[r2SCAN] SrMgVN3 in P21: density = 3.96 g/cm3, E_hull (compound itself excluded from the hull) = 30 meV atom⁻¹, E_coh = 4.98 eV atom⁻¹
[PBE] cubic MgCr2Te4 in Fd-3m: formation energy per atom = -0.37 eV atom⁻¹
[DD-r2SCANH with spin-orbit coupling] orthorhombic Rb3TaS4 in Pnma: calculated band gap = 5.12 eV
[r2SCAN] orthorhombic Na2Li3AuS3 in Aem2: electronic contribution to the dielectric constant from r2SCAN = 4.49
[r2SCAN] hexagonal Gd2ZnSi3 in P63/mmc: volume = 19.4 A^3/atom
[r2SCAN] orthorhombic NbNiBe in Pnma, no spin: formation energy per atom = -0.30 eV atom⁻¹
[r2SCAN+rVV10] monoclinic Cs3Fe4F12 in Cm: volume = 16.5 A^3/atom
[r2SCAN] trigonal Sr3(CN2)2Te in P-3m1: formation energy per atom = -1.12 eV atom⁻¹
[r2SCAN with independent particles and G0W0's gap] La2S3 in Pnma, gap: G0W0, wavelength: 589, thickness: 500: polarization-dependent absorption edge shift = 0.52 eV, α at λ = 589 nm = 0.00 per μm
[r2SCAN] tetragonal K2RhF4 in I4/mmm: formation energy per atom = -2.33 eV atom⁻¹
[r2SCAN] monoclinic Na4CuAuAs2 in C2/m: volume = 21.4 A^3/atom
[r2SCAN+U] cubic MnF2 in Fd-3m: maximum atomic magnetic moment μ_max = 4.08 μ_B, saturation magnetization = 0.00 T, E(lowest non-FM order) − E(FM) = -30 meV per magnetic atom [experimental value: MnF2 (P42/mnm): ordered moment 5.12 μB (for Mn, neutron powder diffraction)]